Computed values

Within DFT (r2SCAN), K4ZnP2 (R-3m) is found to have a volume of 34.1 Å³ per atom. In experiments on it, the volume is 34.53 Å³/atom (diffraction). CaCuP (P63/mmc) was studied in DFT (r2SCAN), where its volume equals 18.3 Å³ per atom. Ti$_5$Fe$_3$ (P4/mmm) was studied in DFT (r2SCAN), where its volume equals 13.7 Å³ per atom. AgAlO$_2$ (silver aluminate) (P6$_3$/mmc) was studied in DFT (r2SCAN), where its volume equals 11.0 Å³ per atom. Experimentally, it has a volume of 11.09 Å³/atom (diffraction). SrScGe (I4/mmm) (no spin) was studied in DFT (r2SCAN), where its volume equals 27.4 Å³ per atom. BiSb3Se6 (P21/m) was studied in r2SCAN+rVV10, where its volume equals 28.4 Å³ per atom. Within DFT (r2SCAN), Lu5Si3 (P63/mcm) is found to have a volume of 22.4 Å³ per atom. Experimentally, it has a volume of 22.35 Å³/atom (diffraction). Within DFT (r2SCAN), rhombohedral Cr2Se3 (R-3) is found to have a volume of 20.5 Å³ per atom. Experiment gives Cr2Se3 (R-3) a volume of 19.49 Å³/atom (diffraction). Ba$_2$Bi$_2$O$_2$Te$_3$ (C2/m) was studied in r2SCAN+rVV10, where its volume equals 30.0 Å³ per atom. Within DFT (r2SCAN), ZrTiSb (I4/mmm) (no spin) is found to have a volume of 20.6 Å³ per atom. triclinic CaGe$_2$O$_5$ was studied in DFT (r2SCAN), where its volume equals 11.4 Å³ per atom. When it is measured, the volume is 11.35 Å³/atom (diffraction). V$_8$Al$_3$ (C2/m) was studied in DFT (r2SCAN), where its volume equals 13.8 Å³ per atom. Within DFT (r2SCAN), HfTi$_5$N$_5$ (Cm) is found to have a volume of 10.7 Å³ per atom. Within DFT (r2SCAN), LaMg$_2$H$_7$ (P4$_1$2$_1$2) is found to have a volume of 9.6 Å³ per atom. Zn2AsI (I-42d) was studied in DFT (r2SCAN), where its volume equals 27.3 Å³ per atom. Sc(CH3PO3)F·H2O (P212121) was studied in DFT (r2SCAN), where its volume equals 10.2 Å³ per atom. When it is measured, the volume is 10.21 Å³/atom (93 K, diffraction). Ba$_4$FeNbO$_8$ (P2$_1$/c) was studied in hybrid DFT (HSE06), where its volume equals 16.8 Å³ per atom. CuAlTeSe (I212121) was studied in r2SCAN+rVV10, where its volume equals 24.1 Å³ per atom. GdB (R$\bar{3}$m) was studied in DFT (r2SCAN), where its volume equals 17.5 Å³ per atom. Y$_2$AuSn (Amm2) was studied in DFT (r2SCAN), where its volume equals 26.1 Å³ per atom. Within DFT (r2SCAN), MnCo$_5$Ga$_4$ (P4/mmm) is found to have a volume of 11.7 Å³ per atom. Co$_5$Ir$_3$ (C2/c) was studied in DFT (r2SCAN), where its volume equals 12.2 Å³ per atom. Al2AsP (P-4m2) was studied in r2SCAN+rVV10, where its volume equals 21.5 Å³ per atom. Within r2SCAN+U, Ni$_3$(PO$_4$)(P$_2$O$_7$) (P2$_1$/c) is found to have a volume of 11.5 Å³ per atom.